Computed values

Calculations on chalcopyrite AgAlSe2 [I-42d] with mBJ yield a calculated maximum bandgap in the neighbourhood of the Fermi energy of 2.351 eV and a calculated E_LUMO − E_HOMO of 2.351 eV. In experiments on it, the band gap is 2.55 eV (chalcopyrite). With HSE06 hybrid DFT, we obtain for Sc on the Lu site (Sc_Lu) in monoclinic Lu₂Si₂O₇ (lutetium disilicate) [C2/m, No. 12] (Sc doping level: 25%) a calculated maximum bandgap in the neighbourhood of the Fermi energy of 6.600 eV and a calculated E_LUMO − E_HOMO of 6.600 eV. Experimentally, undoped Lu2Si2O7 (C2/m) has an optical gap of 7.15 eV (10 K, exciton peak in synchrotron VUV luminescence excitation). With MS2, we obtain for Ag on the Si site (Ag_Si) (site 1 of 2) in 4H-carborundum (Ag doping level: 2.78%) (remark: doubtful: the moment doesn't fit the electron count, so bands are partly filled on this k-mesh) a calculated maximum bandgap in the neighbourhood of the Fermi energy of 1.323 eV and a calculated E_LUMO − E_HOMO of 0.000 eV. When undoped SiC (4H, P63mc) is measured, the band gap is 3.23 eV (approximate). With HSE06 hybrid DFT, we obtain for a neutral Se-site vacancy (V_Se) (5-fold site) in monoclinic KRbSe₅ [Cm, No. 8] (28 atoms per supercell) a calculated maximum bandgap in the neighbourhood of the Fermi energy of 1.719 eV and a calculated E_LUMO − E_HOMO of 1.719 eV. With r2SCAN0, we obtain for Cd on the vanadium site (Cd_V) in orthorhombic VNbO₅ [Pnma, No. 62] (substituted fraction x = 1/4) (remark: doubtful) a calculated maximum bandgap in the neighbourhood of the Fermi energy of 2.650 eV. Calculations on a neutral S-on-Se antisite defect (S_Se) (site 2 of 5) in trigonal Ga₅In₃Se₅S₃ [P3m1, No. 156] (64 atoms per supercell) with B1WC yield a calculated maximum bandgap in the neighbourhood of the Fermi energy of 1.570 eV and a calculated E_LUMO − E_HOMO of 1.570 eV. With mTASK, we obtain for a neutral S-on-Se antisite defect (S_Se) in rhombohedral Pb₄S₂SeTe [R3̄m, No. 166] (32 atoms per supercell) a calculated maximum bandgap in the neighbourhood of the Fermi energy of 1.618 eV and a calculated E_LUMO − E_HOMO of 1.618 eV. With r2SCANh, we obtain for Ge on the Nb site (Ge_Nb) in ferroelectric LN (substituted fraction x = 1/8) (remark: doubtful: the run may have ended in a false, metastable or unconverged electronic or spin state) a calculated maximum bandgap in the neighbourhood of the Fermi energy of 3.752 eV and a calculated E_LUMO − E_HOMO of 0.000 eV. Experiment gives undoped LiNbO3 (R3c) a band gap of 4.09 eV (UV absorption edge). Calculations on monoclinic In₂ScYN₄ [P2₁/m, No. 11] with DD-RSH-CAM yield a calculated maximum bandgap in the neighbourhood of the Fermi energy of 2.175 eV and a calculated E_LUMO − E_HOMO of 2.175 eV. With HSE06 hybrid DFT, we obtain for N substituting for O (4-fold site) in CaSc2MoO6 [R3] (1 in 24) (remark: doubtful) a calculated maximum bandgap in the neighbourhood of the Fermi energy of 1.954 eV. With B3PW91, we obtain for GaBiO4 [Cmmm] a calculated maximum bandgap in the neighbourhood of the Fermi energy of 1.746 eV. With HSE06 hybrid DFT, we obtain for tetragonal InAsO₄ (indium(III) arsenate) [I4₁/amd, No. 141] a calculated maximum bandgap in the neighbourhood of the Fermi energy of 3.747 eV and a calculated E_LUMO − E_HOMO of 3.747 eV. Calculations on Ge2S3Se [Cm] with GW (G0W0 from r2SCAN) yield a calculated maximum bandgap in the neighbourhood of the Fermi energy of 3.361 eV and a calculated E_LUMO − E_HOMO of 3.361 eV. With HSE06 hybrid DFT, we obtain for Si on the P site (Si_P) in trigonal Pb₃Mg₃P₂TeO₁₄ [P321, No. 150] (substituted fraction x = 1/4) (remark: doubtful: a hybrid seldom loses a moment, so this one has probably kept a false state from its start) a calculated maximum bandgap in the neighbourhood of the Fermi energy of 4.747 eV, a calculated E_LUMO − E_HOMO of 0.000 eV, a net magnetic moment of the simulation cell (spin only) of 0.000 μB and a maximum site-projected spin moment of 0.000 μB. In the lab, undoped Pb3Mg3P2TeO14 (trigonal, P321) shows a band gap of 4.96 eV. Calculations on Be substituting for Ag in chalcopyrite AgInSe2 [I-42d] (1 in 8) with HSE06 hybrid DFT yield a calculated maximum bandgap in the neighbourhood of the Fermi energy of 0.875 eV and a calculated E_LUMO − E_HOMO of 0.000 eV. In experiments on undoped AgInSe2 (chalcopyrite, I-42d), the band gap is 1.24 eV (direct). With AM05, we obtain for layered hexagonal MoMgN₂ a calculated maximum bandgap in the neighbourhood of the Fermi energy of 0.749 eV and a calculated E_LUMO − E_HOMO of 0.749 eV. With r2SCAN+rVV10, we obtain for Ir on the Ta site (Ir_Ta) in M-type yttrium orthotantalate (substituted fraction x = 1/4) (remark: doubtful) a calculated maximum bandgap in the neighbourhood of the Fermi energy of 1.449 eV. In experiments on undoped YTaO4 (C2/c), the band gap is 5.0 eV (transmittance). Calculations on a neutral Se-on-Te antisite defect (Se_Te) (site 1 of 3) in hexagonal MoW₃Se₂Te₆ [P6̄m2, No. 187] (36 atoms per supercell) with HISS+SOC yield a calculated maximum bandgap in the neighbourhood of the Fermi energy of 0.392 eV and a calculated E_LUMO − E_HOMO of 0.392 eV. Calculations on a neutral S-site vacancy (V_S) (2-fold site) in monoclinic In₅As₃S₃ [Pm, No. 6] (33 atoms per supercell) with TASK yield a calculated maximum bandgap in the neighbourhood of the Fermi energy of 0.750 eV and a calculated E_LUMO − E_HOMO of 0.750 eV. With rev-vdW-DF2, we obtain for Se on the Bi site (Se_Bi) in rhombohedral bismuth(III) telluride (Se doping level: 7.14%) a calculated maximum bandgap in the neighbourhood of the Fermi energy of 0.628 eV and a calculated E_LUMO − E_HOMO of 0.000 eV. In experiments on undoped Bi2Te3 (R-3m), the band gap is 0.15 eV (300 K). Calculations on Au on the Mg site (Au_Mg) (site 2 of 2) in rhombohedral WZnMg₂O₆ [R3, No. 146] (substituted fraction x = 1/8) with N12 yield a calculated maximum bandgap in the neighbourhood of the Fermi energy of 1.499 eV and a calculated E_LUMO − E_HOMO of 0.000 eV. With r2SCAN meta-GGA, we obtain for trigonal Cu₂Mg₂Sr₃As₄ [P3̄m1, No. 164] a calculated maximum bandgap in the neighbourhood of the Fermi energy of 0.584 eV and a calculated E_LUMO − E_HOMO of 0.584 eV. Calculations on Ga on the Si site (Ga_Si) in a sheet of SiTe (silicon monotelluride) (substituted fraction x = 1/18) with HSE06 hybrid DFT yield a calculated maximum bandgap in the neighbourhood of the Fermi energy of 0.738 eV and a calculated E_LUMO − E_HOMO of 0.000 eV. With LAK, we obtain for Ga6AlP5As2 [P1] a calculated maximum bandgap in the neighbourhood of the Fermi energy of 2.055 eV and a calculated E_LUMO − E_HOMO of 2.055 eV.